When BaAgP (P6₃/mmc, no. 194) is calculated with GGA-PBEsol, the mean atomic volume is 25.0 A^3/atom. Experimentally, BaAgP (P63/mmc) has a volume of 25.76 Å³/atom (diffraction).
We ran r²SCAN on La₃MgN (Pm-3m, no. 221) and found that its magnetic moment is 0.00 μB/atom.
We ran r²SCAN on GdCuGa₃ (I4mm, no. 107) and found that its formation energy from the elements is -0.54 eV/atom.
When BiMg2AlS5 (P3m1) is calculated with r²SCAN, the formation energy from the elements is -1.18 eV/atom.
When CrAsO₃ (Pnma, no. 62) is calculated with r²SCAN, the mean atomic volume is 10.5 A^3/atom.
We ran r²SCAN on KRh₃Pb₂ (P6/mmm, no. 191) and found that its mean atomic volume is 22.2 A^3/atom.
We ran r²SCAN on Li2Ba2Ca (I4/mmm) and found that its max. atomic moment is 0.09 μ_B, its magnetization is 0.03 T, its unsigned degree of spin polarisation at EF is 12 % and its E(lowest non-FM order) − E(FM) is 3 meV per magnetic atom.
When Hf₂Nb₂S₅ (P3m1, no. 156) is calculated with r²SCAN+rVV10, the formation energy from the elements is -1.46 eV/atom.
When MnFeO₂(OH)₂ (Fdd2, no. 43) is calculated with PBE, unrelaxed, the mean altermagnetic band splitting calculated with PBE is 0.103 eV, the largest altermagnetic band splitting calculated with PBE is 0.42 eV and the highest magnetic moment on any atomic site at the PBE level is 3.51 μ_B.
When Ba2Mn2BiAs3 (Imm2) is calculated with r²SCAN, the mean atomic volume is 27.4 A^3/atom.
When Na₂CuFe₂O₆ (P312, no. 149) is calculated with r²SCAN, the formation energy from the elements is -1.41 eV/atom.
We ran r²SCAN with spin-orbit coupling on TlYTe₂ (R-3m, no. 166) and found that its Eg (r2SCAN+SOC) is 0.69 eV.
When NaGd2CuS4 (Cmcm) is calculated with GGA-PBE, the max. atomic moment is 6.87 μ_B, the magnetization is 0.00 T and the E(lowest non-FM order) − E(FM) is -7 meV per magnetic atom.
We ran r²SCAN on CsNaCrO4 (P3) and found that its density is 3.69 g/cc, its energy relative to competing phases is 21 meV atom⁻¹ and its E_coh is 4.47 eV/atom.
When vacancy-ordered double perovskite Rb₂PtBr₆ is calculated with r²SCAN+rVV10, the mean atomic volume is 30.8 A^3/atom.
When LiPtAu2O4 (P2/m) is calculated with r²SCAN (remark: the magnetic order is undecided), the max. atomic moment is 0.13 μ_B, the magnetization is 0.09 T, the unsigned degree of spin polarisation at EF is 23 % and the E(lowest non-FM order) − E(FM) is 2 meV per magnetic atom.